Task: estimate the DFT-r2SCAN result for Ca4Zn (I4/mmm).
Answer: lattice constant a 3.770 Å, lattice constant c 24.78 Å, density 2.128 g/cm³, mean distance to the nearest neighbour 3.422 Å and mean distance from Ca to its 12 nearest neighbours 3.761 Å

Task: estimate the HSE06+D3(BJ) result for ZrVS4 (Cm) (remark: without LO-TO splitting).
Answer: top optical phonon 407 cm-1

Q: What does PET-OMAD-S+D3(BJ) (machine-learned potential) give for InTe (R-3m) (under biaxial strain of -2.4% in the (0001) plane)?
A: The volume is 31.8 Å³/atom.
As measured, unstrained InTe (Fm-3m) has a volume of 29.22 Å³/atom (diffraction).

Task: estimate the PET-MAD-S 1.6 (machine-learned potential) result for InAuSb2 (Cmmm).
Answer: volume 26.5 Å³/atom